Calculated properties

Formula  Space group  Case  Theory  Remark  Result  measured
Ta4N3  I4/mmm, No. 139  -  PBEsol  -  resistivity from phonons at 300 K (in the basal plane) 23.00 μΩ cm; resistivity from phonons at 300 K (along c) 29.64 μΩ cm; electron-phonon coupling constant λ 0.692; electrons' mean free path at 300 K 4.717 nm  -
ordered InP0.2Sb0.8  Imm2, No. 44  -  r2SCAN  -  theoretical band gap 0.00 eV  -
Ti4GaSiC2  P-6m2, No. 187  -  PET-OMat-S (machine-learned potential)  -  formation energy -0.80 eV/atom  -
Sr2Ir2AlSi  P4mm  -4.5% biaxial strain in the (001) plane, other dimensions held  r2SCAN  -  density of states within about 0.2 eV of the Fermi level 0.590 states/eV per atom; energy relative to the unstrained cell 69.26 meV/atom; mean in-plane stress, positive in tension -11.10 GPa  -
Ca3BrCl5  Amm2, No. 38  -  LDA  -  theoretical smallest direct gap 4.556 eV  -
ZnAc2O4  I4/mmm  -  HSE06  -  elastic constant C33 243.8 GPa; elastic constant C44 69.44 GPa; Poisson's ratio (Hill average) 0.295; longitudinal speed of sound in a polycrystal 5.037 km/s; transverse speed of sound in a polycrystal 2.716 km/s; elastic Debye temperature 367.7 K  -
BiFeO3  Pm  -  PBEsol  not the ground state  density of states within about 0.2 eV of the Fermi level 0.289 states/eV per atom; spin polarisation near the Fermi level -36.31 %; largest spin moment on one atom 3.551 μB  BiFeO3 (rhombohedrally distorted perovskite, R3c): ordered moment 4.11 μB (single crystal, for Fe)
Ag2CuPS4  I-4  -  r2SCAN+D3(BJ)  -  mean electronic relative permittivity 7.411; long-wavelength refractive index (mean over directions) 2.722  -